First-principles data

Task: estimate the LDA result for Ca4HgPb2 (space group R-3m) (remark: doubtful: it includes the strain energy of another functional's geometry).
Answer: formation energy -0.66 eV per atom

Q: What does r2SCAN give for Zr2NiSi (space group Amm2)?
A: The volume is 17.4 Å³ per atom.

Q: What does TASK give for GeFBr (space group P21/m)?
A: The electron effective mass is 0.35 electron masses.

Task: estimate the AM05 result for Co6BSnPb (space group P4/nmm) (remark: doubtful: it includes the strain energy of another functional's geometry).
Answer: formation energy 0.01 eV per atom

Task: estimate the WC result for Fe2Co (space group P-3m1) (+2.4% biaxial strain in the (0001) plane).
Answer: density of states within about 0.2 eV of the Fermi level 0.675 states/eV per atom, mean Fermi velocity 4.056 10⁵ m/s, spin polarisation near the Fermi level -39.13 %, largest spin moment on one atom 2.535 μB, magnetocrystalline anisotropy (positive for an easy axis) 0.043 meV/atom and magnetocrystalline anisotropy per volume (positive for an easy axis) 0.610 MJ/m³

Q: What does vdW-DF give for ordered RuGe0.5Si0.5 (space group P21)?
A: The volume is 14.8 Å³ per atom.

Task: estimate the LDA result for La (space group I4/mmm).
Answer: volume 32.1 Å³ per atom
When La (Fm-3m) is measured, the volume is 37.13 Å³/atom (diffraction).

Q: What does r2SCAN give for Mn2Zr2CSi2 (space group I4/mmm) (remark: doubtful)?
A: The elastic constant C44 is 68.44 GPa, the Poisson's ratio (Hill average) is 0.214, the longitudinal speed of sound in a polycrystal is 6.748 km/s, the transverse speed of sound in a polycrystal is 4.071 km/s and the elastic Debye temperature is 544.1 K.

Q: What does HSE06 give for PdNiSn2 (space group P4mm) (+3% biaxial strain in the (001) plane)?
A: The density of states within about 0.2 eV of the Fermi level is 0.275 states/eV per atom and the mean Fermi velocity is 8.219 10⁵ m/s.

Task: estimate the r2SCAN result for Ag2CuPO4 (space group P1) (-0.8% uniaxial strain along [001]).
Answer: electron effective mass 0.94 electron masses

Q: What does HSE06 give for Cs6TeSO8F2 (space group F-43m) (+3% biaxial strain in the (111) plane)?
A: The calculated smallest direct gap is 4.072 eV, the energy relative to the unstrained cell is 4.605 meV/atom and the mean in-plane stress, positive in tension is 1.043 GPa.

Q: What does HSE06 give for rutile-type ZrO2?
A: The calculated band gap is 5.26 eV.
When ZrO2 (phase not stated) is measured, the band gap is 5.8 eV (gate oxide).